DFT results

When BaTiO3 (P4mm) is measured, the smallest direct gap is 3.05 eV (tetragonal, single crystal, 298 K, from k^2 extrapolation, optical absorption edge).
Task: estimate the HSE06 hybrid DFT result for tetragonal BaTiO3 in P4mm.
Answer: calculated smallest direct gap 3.584 eV

Q: What does PBE+D3(BJ) give for CdI2-type hafnium(IV) selenide ((0001) in-plane biaxial strain of +1.5%)?
A: The volume is 24.8 Å³/atom.

Task: estimate the MACE-MPA-0 (machine-learned potential) result for CsCl-type TiCu.
Answer: bulk elastic modulus 113 GPa

In the lab, BiVO4 (Pbcn) shows a volume of 13.51 Å³/atom (diffraction).
Q: What does MACE-MPA-0 (machine-learned potential) give for tetragonal scheelite bismuth vanadium tetraoxide in I4₁/a, No. 88 (starting from the C2/c structure)?
A: The volume is 13.1 Å³/atom.

Experimentally, SiO2 (C2/c) has a volume of 17.22 Å³/atom (diffraction).
Q: What does PET-OMAD-S+D3(BJ) (machine-learned potential) give for silicon(IV) oxide in C2/c, No. 15?
A: The volume is 13.9 Å³/atom.

Q: What does DFT-LDA give for ordered GeSe₀.₅Te₀.₅ in R3̄m, No. 166 (remark: doubtful: it includes the strain energy of another functional's geometry)?
A: The enthalpy of formation is -0.15 eV atom⁻¹.

In the lab, Ni (Fm-3m) shows an ordered moment of 0.62 μB (for Ni, neutron scattering).
Q: What does MS2 give for Ni in Fm-3m?
A: The N(E) within ~0.2 eV of EF is 1.088 states/eV per atom, the avg. Fermi velocity vF is 3.830 10⁵ m/s, the spin polarization ratio near the Fermi energy is -72.87 % and the highest spin magnetic moment among all atomic sites is 0.844 μ_B.

In the lab, SrSb2O6 (P-31m) shows a volume of 14.35 Å³/atom (294 K, diffraction).
Q: What does RPBE give for PbSb2O6-type strontium metaantimonate in P3̄1m, No. 162?
A: The volume is 15.9 Å³/atom.

Q: What does r2SCAN meta-GGA give for Ta4WTi2C7 in Cm (-2.4% biaxial strain in the (001) plane)?
A: The strain energy is 27.20 meV per atom and the mean biaxial stress (tension positive) is -17.18 GPa.

Task: estimate the PET-OMat-S (machine-learned potential) result for zincblende Sn₀.₅Si₀.₅ (Pmm2 atomic arrangement with 100% mixed pairs).
Answer: energy per atom referenced to the Pmma atomic arrangement -13.54 meV per atom

Task: estimate the DFT-LDA result for perovskite caesium cadmium fluoride ((111) in-plane biaxial strain of +3%).
Answer: volume 17.4 Å³/atom

Task: estimate the DFT (PBEsol) result for LiCrRu₂ in Fm3̄m, No. 225.
Answer: volume 12.0 Å³/atom

In experiments on SiRu (P213), the band gap is 0.31 eV (activated resistivity).
Q: What does PBE+rVV10L give for CsCl-type SiRu in Pm3̄m, No. 221?
A: The calculated bandgap energy is 0.00 eV.

In experiments on SrZrO3 (Pnma), the formation enthalpy is -1767.3 kJ/mol (298 K).
Task: estimate the r2SCAN meta-GGA result for strontium zirconium trioxide in P4/mbm, No. 127.
Answer: enthalpy of formation -3.63 eV atom⁻¹

Task: estimate the r2SCAN meta-GGA result for Pt₂Pd₄GeSi₂ in Amm2, No. 38 (uniaxial strain ∥ [001]: -0.8%).
Answer: N(E) within ~0.2 eV of EF 0.210 states/eV per atom

Task: estimate the DFT (PBE) result for ordered TiGa₀.₅Al₀.₅ in Cmmm, No. 65 (uniaxial strain ∥ [010]: +1.5%).
Answer: lowest zone-center optical phonon frequency (negative if imaginary) 132.6 cm-1

Task: estimate the r2SCAN meta-GGA result for B1 yttrium monosulphide (P = 6 GPa).
Answer: N(E) within ~0.2 eV of EF 0.394 states/eV per atom and avg. Fermi velocity vF 9.830 10⁵ m/s

Task: estimate the DFT (PBEsol) result for Cs₂SnPbI₆ in P4/m, No. 83.
Answer: average electron effective mass 0.13 m0

Task: estimate the DFT (PBEsol) result for ordered Ge₀.₃Si₀.₇ in R3m, No. 160 ((010) in-plane biaxial strain of -1.6%).
Answer: volume 20.4 Å³/atom

Q: What does DFT (PBE) give for InAgO in F4̄3m, No. 216 (in the unit cell of NaAgO) (remark: without LO-TO splitting)?
A: The ω_max(Γ) is 194 cm-1.

Q: What does r2SCAN meta-GGA give for MoSb₂ in Pnnm, No. 58?
A: The calculated bandgap energy is 0.00 eV.

Measurements on unstrained PbS (Fm-3m) find a band gap of 0.41 eV (bulk).
Task: estimate the GW (G₀W₀@LDA) result for galena (lead monosulfide) in Fm3̄m, No. 225 (ε = +4.5% along [110], all other strain components zero).
Answer: calculated bandgap energy 0.83 eV

Task: estimate the MACE-MPA-0 (machine-learned potential) result for GaAl₂BAs₄ in Pmm2, No. 25.
Answer: VRH shear modulus G 34.28 GPa, Young's modulus E in the Hill approximation 89.34 GPa, Hill-averaged Poisson ratio 0.303, Vickers hardness (empirical model) 5.176 GPa, longitudinal sound velocity vl (polycrystalline) 5.325 km s⁻¹ and shear sound speed (polycrystalline) 2.830 km s⁻¹

Q: What does DFT-LDA give for PbGeCSi in P3m1, No. 156 (P = 6 GPa)?
A: The volume is 17.6 Å³/atom.

Q: What does PET-OMat-S (machine-learned potential) give for Fe₂Ni in P3̄m1, No. 164 (under biaxial strain of +2% in the (0001) plane, other dimensions fixed)?
A: The strain energy is 11.01 meV per atom and the mean biaxial stress (tension positive) is 7.323 GPa.

Task: estimate the HSE06 hybrid DFT result for HfZr2TiO8 in Pm.
Answer: calculated smallest direct gap 5.232 eV

Task: estimate the PBE+D3(BJ) result for IrPtO4 in P-3m1 (+1.6% biaxial strain in the (0001) plane).
Answer: N(E) within ~0.2 eV of EF 0.467 states/eV per atom and mean biaxial stress (tension positive) 6.713 GPa

Task: estimate the DFT (PBEsol) result for a sheet of Sc2In2SeTe5.
Answer: mean distance to the closest neighbouring atom 2.809 Å, thickness between the outermost atoms 6.872 Å, lattice parameter along the a axis 4.050 Å, b-axis length 7.309 Å and mean distance d_avg of the 6 nearest atoms from the Sc site 2.885 Å

Q: What does DFT (PBE) give for LaYNi₂Se₆ in P4/mmm, No. 123?
A: The density ρ is 6.311 g/cm³, the mean distance to the closest neighbouring atom is 2.558 Å, the lattice parameter along the a axis is 4.707 Å, the c-axis length is 9.724 Å and the mean distance d_avg of the 2 nearest atoms from the Se site is 2.399 Å.

Experiment gives PbSe (rocksalt, Fm-3m) a smallest direct gap of 0.29 eV (300 K, direct).
Task: estimate the HSE06@PBE result for lead monoselenide in Cmcm, No. 63.
Answer: calculated smallest direct gap 1.246 eV

Measurements on Ba2BiTaO6 (R-3) find a band gap of 3.2 eV (film, 40 nm, optical absorption).
Task: estimate the GW (G₀W₀@PBE) result for Ba₂BiTaO₆ in R3̄, No. 148 ((0001) in-plane biaxial strain of -3%).
Answer: calculated bandgap energy 3.36 eV

Experimentally, NaOH (Cmcm) has a density of 2.03 g/cm³.
Task: estimate the DFT (PBE) result for caustic soda in P4/nmm, No. 129.
Answer: density ρ 1.494 g/cm³, mean distance to the closest neighbouring atom 1.429 Å, lattice parameter along the a axis 4.365 Å, c-axis length 4.666 Å and minimum nearest-neighbour distance for Na 2.344 Å